{"compound": "r-BN", "space_group": "R3m", "system": "+1% uniaxial strain along [11-20]", "method": "HSE06", "calculated minimum direct band gap [eV]": 6.096, "measured": "BN (hexagonal (layered), P63/mmc): smallest direct gap = 6.42 eV (film, 300 K, photocurrent excitation spectroscopy)"}
{"compound": "Na2Li2Cd2Se3S", "space_group": "C2", "method": "LDA", "calculated minimum direct band gap [eV]": 0.917}
{"compound": "Mg2Be2SSe3", "space_group": "P3m1", "method": "HSE06", "calculated minimum direct band gap [eV]": 3.966}
{"compound": "CdAg2ZrS4", "space_group": "I-4", "system": "on the lattice of CdAg2TiS4", "method": "HSE06", "calculated minimum direct band gap [eV]": 3.063}
{"compound": "Bi5SbWO12", "space_group": "P1", "system": "+3% biaxial strain in the (010) plane", "method": "DD-PBE0", "calculated minimum direct band gap [eV]": 3.706}
{"compound": "AuCuInGaTe4", "space_group": "I-4", "method": "HISS+SOC", "calculated minimum direct band gap [eV]": 0.879, "harmonic mean of the directional hole effective masses [m0]": 0.139}
{"compound": "SrCu2O2", "space_group": "I41/amd", "method": "HSE06", "calculated minimum direct band gap [eV]": 3.210, "measured": "band gap = 3.3 eV (tetragonal, direct)"}
{"compound": "chalcopyrite silver gallium selenide", "system": "at 6 GPa", "method": "HSE06", "calculated minimum direct band gap [eV]": 1.640, "measured": "AgGaSe2 (I-42d) at ambient pressure: band gap = 1.8 eV (powder, optical band gap)"}
{"compound": "K2CaCdSb2", "space_group": "P-4m2", "system": "+2.4% uniaxial strain along [100], other dimensions held", "method": "DD-r²SCANH", "calculated minimum direct band gap [eV]": 1.560}
{"compound": "tetragonal barium peroxide", "space_group": "I4/mmm", "system": "-4.5% biaxial strain in the (110) plane, other dimensions held", "method": "HSE06", "calculated minimum direct band gap [eV]": 3.722, "elastic strain energy [meV/atom]": 46.18, "mean in-plane stress σ∥ (positive = tensile) [GPa]": -11.05}
{"compound": "copper aluminum ditelluride (CuAlTe2)", "space_group": "P-4m2", "method": "HSE06", "calculated minimum direct band gap [eV]": 1.638, "measured": "CuAlTe2 (I-42d): band gap = 2.06 eV"}
{"compound": "Ga2AlB2P5", "space_group": "Cm", "method": "B3LYP", "calculated minimum direct band gap [eV]": 1.991}
{"compound": "Mo4Se5Te3", "space_group": "P3m1", "method": "HSEsol", "calculated minimum direct band gap [eV]": 0.780}
{"compound": "aluminum vanadate (AlVO4)", "space_group": "F-43m", "system": "-1% biaxial strain in the (001) plane", "method": "HSE06", "calculated minimum direct band gap [eV]": 5.305, "elastic strain energy [meV/atom]": 1.040, "mean in-plane stress σ∥ (positive = tensile) [GPa]": -0.802}
{"compound": "AlS", "space_group": "P63/mmc", "system": "at 1.5 GPa", "method": "optPBE-vdW", "calculated minimum direct band gap [eV]": 2.454}
{"compound": "KH4WNS4", "space_group": "I-4", "method": "rVV10", "calculated minimum direct band gap [eV]": 1.863}
{"compound": "ScYAl2N4", "space_group": "P2/m", "method": "LDA", "calculated minimum direct band gap [eV]": 0.533}
{"compound": "carbon disulfide (CS2)", "space_group": "Cmce", "system": "at 3 GPa", "method": "LDA", "calculated minimum direct band gap [eV]": 1.550}
{"compound": "Al3As2Sb", "space_group": "Imm2", "method": "HSE06", "calculated minimum direct band gap [eV]": 1.706}
{"compound": "spinel ZnGa2O4", "space_group": "Fd-3m", "system": "+1.5% uniaxial strain along [110]", "method": "LDA", "calculated minimum direct band gap [eV]": 2.588}
{"compound": "NaSr2SbO", "space_group": "P4/mmm", "method": "vdW-DF-C09", "calculated minimum direct band gap [eV]": 0.346}
{"compound": "Mg2HgSeTe2", "space_group": "Cm", "system": "on the lattice of Cd2HgSeTe2", "method": "HSE12s", "calculated minimum direct band gap [eV]": 1.778}
{"compound": "BeMg3S4", "space_group": "I-42m", "method": "MS-B86bl", "calculated minimum direct band gap [eV]": 4.054}
{"compound": "Hg2AgInSe4", "space_group": "I-42m", "method": "M06-SX", "calculated minimum direct band gap [eV]": 0.488}